| Crystal | Space group | System | Theory | Remark | Result | expt. |
|---|---|---|---|---|---|---|
| Ba<sub>2</sub>F<sub>2</sub>O<sub>3</sub>Ti | P4/nmm, No. 129 | - | r2SCAN meta-GGA | - | ΔE<sub>f</sub> -3.67 eV/atom | - |
| Mg6S5Te | C2 | - | r2SCAN meta-GGA | - | ⟨d<sub>NN</sub>⟩ (Mg site, 4-fold coordination) 2.512 Å | - |
| cubic potassium manganese chloride | - | at 4 GPa | r2SCAN meta-GGA | - | volume per atom 22.8 Å³/atom | - |
| C<sub>5</sub>Ti<sub>2</sub>WZr<sub>2</sub> | R3m, No. 160 | R3m order with 12% unlike pairs | DFT (PBEsol) | - | shear sound speed (polycrystalline) 4.966 km/s; θ<sub>D</sub> from elastic constants 734.4 K | - |
| Bi<sub>2</sub>Cu<sub>2</sub>O<sub>4</sub>SSeTi | Cmcm, No. 63 | - | DFT (PBEsol) | doubtful: the gap is so narrow that the bands may be inverted | hole effective mass m<sub>h</sub>* harmonically averaged over directions 0.810 mₑ | - |
| D019 SnV<sub>3</sub> | P6<sub>3</sub>/mmc, No. 194 | - | r2SCAN meta-GGA | - | length of lattice vector a 5.615 Å; c-axis length 4.502 Å; density ρ 7.335 g/cm³; nearest-neighbor distance averaged over all atoms 2.595 Å | a = 5.694, c = 4.555 Å (diffraction) |
| MgIrRhAl | F-43m | - | HSE06 hybrid DFT | - | average DOS within approximately ±0.2 eV of the Fermi level 0.203 states/eV per atom; average band velocity magnitude at E<sub>F</sub> 11.84 10⁵ m/s | - |
| Fe3Ni | Cmmm | - | SCAN | - | magnetic moment per atom 2.15 Bohr magnetons per atom | - |
| Ag<sub>2</sub>Cu<sub>5</sub> | R-3m, No. 166 | - | SevenNet-l3i5 (machine-learned potential) | - | frequency of the lowest Γ-point optical mode (negative values denote imaginary frequencies) 35.40 cm⁻¹ | - |
| MnNi2Al3 | P4/mmm | - | TASK | - | average DOS within approximately ±0.4 eV of the Fermi level 0.403 states/eV per atom; largest single-site spin moment (m<sub>max</sub>) 3.429 μ_B | - |
| Sr2ZrO2Te2 | I4/mmm | - | mBJ | - | threshold energy for strong absorption (10 per micrometer) 2.171 eV; optical reflectivity at a wavelength of 589 nm 25.98 %; refractive index at a wavelength of 589 nm 3.013; extinction coefficient at 589 nm 0.421; refractive index at a wavelength of 193 nm 2.032; extinction coefficient at 193 nm 2.021 | - |
| Pd<sub>6</sub>ScTi | P4/mmm, No. 123 | - | PBEsol+SOC | doubtful | average DOS within approximately ±0.2 eV of the Fermi level 0.551 states/eV per atom | - |
| F<sub>8</sub>Ga<sub>2</sub>Pd | C2/m, No. 12 | at 2 GPa | r²SCAN+rVV10 | - | volume per atom 11.1 Å³/atom | - |
| Mg<sub>3</sub>Ni<sub>4</sub>V | R-3m, No. 166 | - | SevenNet-0 (machine-learned potential) | - | volume per atom 13.4 Å³/atom | - |
| ordered Ge<sub>0.875</sub>Sn<sub>0.125</sub> | P-43m, No. 215 | - | GFN1-xTB (tight binding) | - | average DOS within approximately ±0.2 eV of the Fermi level 0.046 states/eV per atom; Voigt–Reuss–Hill shear modulus 29.94 GPa; Hill-averaged Young's modulus 78.55 GPa; C<sub>11</sub> 100.9 GPa; C<sub>12</sub> 53.79 GPa; C<sub>44</sub> 35.18 GPa | - |
| Fe<sub>2</sub>NiPd<sub>3</sub>Pt<sub>2</sub> | Amm2, No. 38 | - | DFT (PBEsol) | - | length of lattice vector a 2.687 Å; b lattice parameter 5.373 Å; c-axis length 14.97 Å; density ρ 13.52 g/cm³; nearest-neighbor distance averaged over all atoms 2.580 Å; shortest Fe nearest-neighbour distance 2.520 Å | - |